Computed values

Crystal & Symmetry & Case & Theory & Remark & Result & experiment \\
\hline
Pb2Cd4Se3Te3 & P3m1 & - & DFT (PBEsol) & - & hole effective mass (harmonic mean over directions) 0.322 m_0 & - \\
trigonal MgO2Zn & P3m1 & -2.4% [11-20] uniaxial strain & PET-OMAD-S (machine-learned potential) & - & average volume per atom 11.8 Å³ per atom & - \\
cubic YB12 (yttrium dodecaboride) & Fm-3m & - & revPBE & - & computed electronic band gap 0.00 eV & band gap 0 eV (a metal, no gap) \\
Cs2Pt3S2Se2 & Fmm2 & -1.5% uniaxial strain along [100] & DFT (PBEsol) & doubtful & me* 0.99 m_0 & - \\
rock-salt magnesium oxide & - & ε_biax = +1.6% in the (111) plane & DFT (PBEsol) & - & average volume per atom 9.6 Å³ per atom & unstrained MgO (Fm-3m): volume 9.34 Å³/atom (296 K, diffraction) \\
SbSe4V & - & freestanding sheet, in-plane uniaxial ε = +1.6%, ⊥ shortest lattice translation, other dimensions kept constant & DFT (PBE) & doubtful & spin polarisation of the electronic states near the Fermi level 37.21 % & - \\
cubic CaO6SnSrZr & F-43m & - & r2SCAN meta-GGA & - & computed electronic band gap 4.74 eV & - \\
rhombohedral GeSe2Sn & R-3m & +5.4% [11-20]/[1-100] shear strain & DFT (PBE) & - & elastic strain energy 8.393 meV per atom; shear component of the stress tensor 1.936 GPa & - \\
Ca2Ge & Fm-3m & - & r2SCAN meta-GGA & - & crystal density 2.750 g cm⁻³; nearest-neighbor distance averaged over all atoms 3.106 angstrom; unit-cell edge length a 7.172 angstrom; average distance from the Ca site to its 4 nearest neighbors 3.106 angstrom & - \\
SnSi7C8 & Pm & - & GFN1-xTB (tight binding) & - & me* 0.54 m_0 & - \\
rhombohedral sodium niobate & R3c & - & mBJ & - & computed electronic band gap 3.63 eV & NaNbO3 (Pbcm): optical gap 3.5 eV (at an unstated temperature, by electron energy-loss spectroscopy, on a polycrystal) \\
monoclinic AlB6N4P3 & Cm & - & GFN1-xTB (tight binding) & - & average DOS within approximately ±0.4 eV of the Fermi level 0.188 states/eV per atom & - \\
monoclinic Mn3NiTe4 & C2/m & - & DFT (PBE) & - & crystal density 7.014 g cm⁻³; nearest-neighbor distance averaged over all atoms 2.764 angstrom; unit-cell edge length a 13.90 angstrom; unit-cell edge length b 4.078 angstrom; unit-cell parameter c 7.109 angstrom; β angle of the conventional unit cell 120.4 degrees & - \\
rhombohedral ReSSe & R3m & - & PBE+D3(BJ) & - & average volume per atom 17.8 Å³ per atom & - \\
monoclinic Cr3MoO8 & P2/m & - & PBE+U & - & average DOS within approximately ±0.4 eV of the Fermi level 0.222 states/eV per atom; spin polarisation of the electronic states near the Fermi level 73.32 %; largest atomic spin magnetic moment 2.692 μ_B & - \\
orthorhombic Ca2RuO4 (dicalcium ruthenate) & Cmce & - & DFT-LDA & - & average DOS within approximately ±0.4 eV of the Fermi level 0.462 states/eV per atom; spin polarisation of the electronic states near the Fermi level -6.23 %; largest atomic spin magnetic moment 0.653 μ_B & Ca2RuO4 (S-Pbca (insulating)): ordered moment 1.3 μB (for Ru, neutron powder diffraction) \\
rutile iron(II) fluoride & - & +3.38% [110]/[001] shear strain & DFT (PBE) & - & nearest-neighbor distance averaged over all atoms 1.995 angstrom; shortest F–neighbor distance in the first coordination shell 1.995 angstrom; first-shell F bond distance (max.) 2.173 angstrom & - \\
Li2TaNbO6 & C2 & +1% uniaxial strain along [001] & PBE0@PBE & - & computed electronic band gap 6.52 eV & - \\
Zr3SnO8 & Immm & - & DFT (PBEsol) & without LO-TO splitting & highest-frequency Γ mode without LO–TO splitting 758 cm⁻¹ & - \\
monoclinic Bi2Ge2Te5 & Cm & - & HSE06@PBE & - & computed direct band gap 0.569 eV & - \\
orthorhombic O5WZr & Pmn21 & - & TPSS & doubtful: it includes the strain energy of another functional's geometry & E_form -2.56 eV/atom & - \\
trigonal C5Si4Ta & P3m1 & - & DFT (PBEsol) & - & average DOS within approximately ±0.2 eV of the Fermi level 0.280 states/eV per atom & - \\
hexagonal Ag3Au & P-6m2 & - & AM05 & - & average volume per atom 16.7 Å³ per atom & - \\
chalcopyrite AgGaS2 & I-42d & - & PBE+D3 & - & average volume per atom 21.3 Å³ per atom & volume 21.30 Å³/atom (diffraction) \\
orthorhombic MoW & Ama2 & +1.2% [010] uniaxial strain & DFT (PBE) & doubtful & average DOS within approximately ±0.2 eV of the Fermi level 0.433 states/eV per atom & - \\
shandite-type Ni3Pb2Se2 & R-3m & -1.5% biaxial strain in the (10-10) plane & DFT (PBEsol) & - & unit-cell parameter c 14.01 angstrom; crystal density 9.862 g cm⁻³; nearest-neighbor distance averaged over all atoms 2.422 angstrom; shortest Ni–neighbor distance in the first coordination shell 2.276 angstrom; first-shell Ni bond distance (max.) 2.279 angstrom; relative change in the (10-10) interplanar spacing 1.826 % & unstrained Ni3Pb2Se2 (R-3m): a = 5.617, c = 14.286 Å (diffraction) \\
HgSnAsBi & R3m & at 2 GPa & DFT (PBE) & - & average DOS within approximately ±0.2 eV of the Fermi level 0.427 states/eV per atom & - \\
rhombohedral AuGaSeTe & R3m & - & r2SCAN+D4 & doubtful: it includes the strain energy of another functional's geometry & E_form -0.14 eV/atom & - \\
GeHf5N8 & I-4 & +2% biaxial strain in the (001) plane & DFT (PBE) & - & average volume per atom 13.8 Å³ per atom & - \\
monoclinic HfZrO4 (HZO) & Pc & -2.4% [001] uniaxial strain & SevenNet-0 (machine-learned potential) & - & elastic strain energy 5.663 meV per atom; applied uniaxial stress (σ > 0 for tension) -6.597 GPa & - \\
cubic GeIn & Pm-3m & - & DFT (PBEsol) & doubtful: the cell is unstable against strain in DFT & elastic constant C11 51.52 GPa; elastic constant C12 66.59 GPa; elastic constant C44 13.66 GPa & - \\
ZrCoBi & F-43m & -1.5% uniaxial strain along [110] & DFT-LDA & - & computed electronic band gap 1.02 eV & - \\